B3LYP gives cerium hafnium oxide (Ce2HfO6) (P-3m1, trigonal) (-3% uniaxial strain along [0001]) a theoretical bandgap energy of 3.48 eV.
DFT-PBEsol gives Ga2AlB2N5 (Imm2) (+1.8% shear strain between [010] and [001]) (remark: doubtful) a hole eff. mass (directional harmonic avg.) of 0.809 m₀.
HSE06+BSE gives C2H8ClN (C2/m, monoclinic) a binding energy of the first direct exciton of 1.626 eV, a lowest bright exciton energy of 5.375 eV and a refractive index n at 589 nm with electron-hole interaction of 1.727.
r2SCAN+rVV10 predicts that manganese tungsten oxide (Mn3WO6) (R-3, rhombohedral) (remark: not the ground state) has a threshold energy for strong absorption (10 per micrometer) of 1.387 eV, a R(589 nm) of 22.02 %, a refractive index at a wavelength of 589 nm of 2.087, a 589 nm extinction coefficient of 1.085, a refractive index at a wavelength of 193 nm of 2.102 and a 193 nm extinction coefficient of 0.947.
DFT-r2SCAN gives tetragonal SrSnO3 (I4/mcm) (at 6 GPa) a volume of 12.9 Å^3/atom. As measured, SrSnO3 (Pnma) at ambient pressure has a volume of 13.13 Å³/atom (diffraction).
BLYP gives the Ni-Cu compound NiCu2 (P-3m1, trigonal) a density of states within about 0.2 eV of the Fermi energy of 0.639 states/eV per atom and an average electron speed at the Fermi level of 4.532 10⁵ m/s.
r2SCAN+D3(BJ) gives lithium yttrium iodide (LiYI4) (C2/m, monoclinic) a hole eff. mass (directional harmonic avg.) of 1.622 m₀ and a relative energy vs. P2/m ordering of 40.65 meV/atom.
DFT-PBEsol gives calcium indium chloride (CaInCl6) (Fm-3m, cubic) a B0 of 28 GPa.
DFT (LDA) predicts that S2 Se6 Sn3 V1 (P3m1, trigonal) has a magnetic moment of 0.10 μB/atom.
PET-OMat-S (machine-learned potential) gives the Ru-Co-Ni compound RuCo2Ni (Cm, monoclinic) (+1.5% shear strain between [100] and [010]) an elastic strain energy of 0.683 meV/atom and a τ_shear of 1.216 GPa.
SevenNet-l3i5 (machine-learned potential) gives uranium silver silicide (UAgSi) (P6_3/mmc, hexagonal) a B0 of 123 GPa.
DFT-r2SCAN predicts that copper scandium selenide (CuScSe2) (P3m1, trigonal) has a theoretical bandgap energy of 0.88 eV.